DFT results

1. K2P2Si (space group Ibam): r2SCAN meta-GGA volume 27 Å³ per atom
2. TaNb3Ni2 (space group Amm2), -0.8% biaxial strain in the (100) plane: r2SCAN meta-GGA volume 15 Å³ per atom
3. alpha-iron disilicide, (001) biaxial strain, ε = -0.8%: HISS volume 12 Å³ per atom [observed: unstrained FeSi2 (P4/mmm): volume 12.88 Å³/atom (diffraction)]
4. A15 Ti3Ir (space group Pm-3n): SevenNet-l3i5 (machine-learned potential) volume 16 Å³ per atom [observed: volume 15.71 Å³/atom (diffraction)]
5. LaRh2Zn3 (space group P6/mmm): r2SCAN+SOC volume 17 Å³ per atom
6. CdHgZn3Te5 (space group R3m): PET-OMAD-S (machine-learned potential) volume 31 Å³ per atom
7. Sc3Zn2Ga (space group P-3m1): DFT-LDA volume 17 Å³ per atom
8. GeNbZr (space group P4/nmm): DFT (PBEsol) volume 18 Å³ per atom